{"compound": "orthorhombic As1 Mg2 O12 Sb3", "space_group": "Cmm2", "method": "MACE-MPA-0 (machine-learned potential)", "shear modulus (Hill average) [GPa]": 98.11, "Young's modulus (Hill average) [GPa]": 246.2, "Poisson's ratio (Hill average)": 0.255, "longitudinal speed of sound in a polycrystal [km/s]": 7.270, "transverse speed of sound in a polycrystal [km/s]": 4.171, "elastic Debye temperature [K]": 617.7}
{"compound": "trigonal ordered W0.5Mo0.5N", "space_group": "P3m1", "method": "rVV10", "density of states within about 0.4 eV of the Fermi level [states/eV per atom]": 0.397}
{"compound": "trigonal ordered PtS0.75Se1.25", "space_group": "P3m1", "system": "12% unlike-species pairs, P3m1 ordering", "method": "optB88-vdW", "remark": "doubtful: it includes the strain energy of another functional's geometry", "formation energy [eV per atom]": -0.4}
{"compound": "α-lithia", "method": "PBE+D3", "remark": "without LO-TO splitting", "highest zone-center phonon frequency [cm⁻¹]": 564, "measured": "highest zone-centre phonon = 520 cm⁻¹ (antifluorite, powder, Raman spectroscopy)"}
{"compound": "Ga2AlN3", "space_group": "P3m1", "system": "-2% uniaxial strain along [11-20]", "method": "PBEsol", "mean transverse strain [%]": 0.486}
{"compound": "orthorhombic As1 Cr1 Li1 O4", "space_group": "Pnma", "method": "PBE+U", "net magnetic moment [μB per atom]": 0.0}
{"compound": "cubic CsAu (cesium auride)", "space_group": "Pm-3m", "method": "PBE", "hole mass (harmonic mean over directions) [m_e]": 0.221}
{"compound": "WS2 (tungsten disulphide)", "system": "two-dimensional (2D) nanosheet", "method": "rev-vdW-DF2", "mean in-plane Young's modulus of the sheet [N/m]": 147.2}
{"compound": "rhombohedral Ga5 In1 N6", "space_group": "R3", "system": "ε_biax = +0.8% in the (11-20) plane", "method": "PBE", "hole mass (harmonic mean over directions) [m_e]": 0.320, "energy relative to the unstrained cell [meV/atom]": 1.527, "mean in-plane stress, positive in tension [GPa]": 2.557}
{"compound": "Li3In", "space_group": "Fm-3m", "method": "PW91", "volume [Å³ per atom]": 18}
{"compound": "Mn", "space_group": "Im-3m", "method": "PBEsol", "remark": "not the ground state", "density of states within about 0.2 eV of the Fermi level [states/eV per atom]": 2.017, "mean Fermi velocity [10⁵ m/s]": 2.846, "spin polarisation near the Fermi level [%]": 40.38, "shear modulus (Hill average) [GPa]": 57.40, "Young's modulus (Hill average) [GPa]": 160.6, "elastic constant C11 [GPa]": 278.4, "measured": "Mn (I-43m): Young's modulus = 191 GPa (293 K, annealed); Mn (α, cubic, I-43m): shear modulus = 78 GPa"}
{"compound": "orthorhombic Cd3 O8 Sn5", "space_group": "Imm2", "method": "r2SCAN", "hole mass (harmonic mean over directions) [m_e]": 0.477}
{"compound": "monoclinic Mo1 S2 Se2 W1", "space_group": "Cm", "system": "uniaxially strained by +3.6% along [001]", "method": "PBE+D3(BJ)", "longest distance from W to its first shell of neighbours [Å]": 2.555, "mean transverse strain [%]": -0.794}
{"compound": "SnO2", "space_group": "P3121", "method": "PBEsol", "volume [Å³ per atom]": 16, "measured": "SnO2 (P42/mnm): volume = 11.92 Å³/atom (diffraction)"}
{"compound": "TiSnS4", "system": "sheet, on the lattice of ZrSnS4", "method": "PBE", "ionization potential [eV]": 6.6}
{"compound": "trigonal TiO2 (titania)", "space_group": "P3221", "system": "ε_biax = -1.2% in the (11-20) plane", "method": "PBEsol", "calculated band gap [eV]": 3.5, "measured": "unstrained TiO2 (anatase, I41/amd): band gap = 3.2 eV (bulk value)"}